DFT results

PBEsol predicts that ordered PbS$_{0.6}$Se$_{0.4}$ [R$\bar{3}$m] (under biaxial strain of +4.5% in the (0001) plane) has a cell volume per atom of 27.6 Å³/atom.

Tersoff (force field) predicts that Ge1 Si2 [P$\bar{3}$m1] has a cell volume per atom of 20.8 Å³/atom.

SevenNet-l3i5 (machine-learned potential) predicts that Mo$_{5}$B$_{2}$Si (T2) has a cell volume per atom of 12.8 Å³/atom. Experimentally, it has a volume of 12.46 Å³/atom (diffraction).

SevenNet-l3i5 (machine-learned potential) gives ordered In$_{0.6}$Ga$_{0.4}$As$_{0.4}$Sb$_{0.6}$ [Cm] (+0.75% [100] uniaxial strain) a cell volume per atom of 31.1 Å³/atom.

MACE-MPA-0+D3(BJ) (machine-learned potential) gives ordered Cd$_{0.5}$Zn$_{0.5}$O [P6$_{3}$mc] a cell volume per atom of 14.2 Å³/atom.

SevenNet-0+D3(BJ) (machine-learned potential) gives Ba1 Ge2 Mg1 O8 Sr2 [P$\bar{3}$m1] a cell volume per atom of 14.1 Å³/atom.

PET-OMat-S (machine-learned potential) predicts that RuCoNiSi6 [I4mm] has a cell volume per atom of 13.8 Å³/atom.

PBE+U gives Ga3 Mn1 O8 Sr2 [P2$_{1}$] a cell volume per atom of 15.0 Å³/atom.

r²SCAN predicts that C2 N3 Ta5 [R$\bar{3}$m] (at 8 GPa) has a cell volume per atom of 10.7 Å³/atom.

PBE+D3(BJ) predicts that Br1 P1 Ta1 [P$\bar{3}$m1] has a cell volume per atom of 19.0 Å³/atom.

GFN1-xTB (tight binding) predicts that willemite-II Si3N4 [I-43d] (+0.8% uniaxial strain along [001]) has a cell volume per atom of 10.5 Å³/atom. As measured, unstrained Si3N4 (P63/m) has a volume of 10.42 Å³/atom (diffraction).

LDA predicts that zinc germanium dinitride (ZnGeN$_{2}$) [R3m] has a cell volume per atom of 11.2 Å³/atom. In experiments on ZnGeN2 (Pna21), the volume is 11.40 Å³/atom (diffraction).

PBEsol predicts that RhCu2 [P-3m1] has a cell volume per atom of 12.3 Å³/atom.

PBEsol gives CuPt-ordered In$_{0.5}$Ga$_{0.5}$Sb a cell volume per atom of 31.4 Å³/atom.

PBE+D3 predicts that ordered HgSe$_{0.5}$Te$_{0.5}$ [R3m] (at 6 GPa) has a cell volume per atom of 29.3 Å³/atom.

PBE+D3(BJ) predicts that Cd1 Sb1 Se3 [C2/m] has a cell volume per atom of 27.0 Å³/atom.

r²SCAN gives Si8 Ta1 Ti3 [C222] a cell volume per atom of 14.1 Å³/atom.

PBE predicts that full-Heusler LiRhGa$_{2}$ has a cell volume per atom of 14.1 Å³/atom. Experiment gives it a volume of 13.55 Å³/atom (diffraction).

PET-OMat-S (machine-learned potential) predicts that C2 Mo1 Si1 Ti2 [P$\bar{6}$m2] has a cell volume per atom of 12.0 Å³/atom.

PBE gives ordered Ca$_{0.5}$Sr$_{0.5}$TiO$_{3}$ [P4mm] (under biaxial strain of +1.5% in the (001) plane) a cell volume per atom of 12.3 Å³/atom.

CHGNet 0.3.0 (machine-learned potential) predicts that iron diboride (FeB$_{2}$) [P6/mmm] (-2.4% [0001] uniaxial strain) has a cell volume per atom of 7.2 Å³/atom. Measurements on unstrained FeB2 (P6/mmm) find a volume of 8.12 Å³/atom (diffraction).

SevenNet-0 (machine-learned potential) predicts that Fe1 Ni2 Pt1 [P2/m] has a cell volume per atom of 12.4 Å³/atom.

LDA predicts that Cs1 F6 Rb2 Sc1 [I4/m] (under biaxial strain of +1.2% in the (110) plane) has a cell volume per atom of 18.8 Å³/atom.

GFN1-xTB (tight binding) gives dhcp palladium a cell volume per atom of 15.9 Å³/atom. When Pd (Fm-3m) is measured, the volume is 14.71 Å³/atom (diffraction).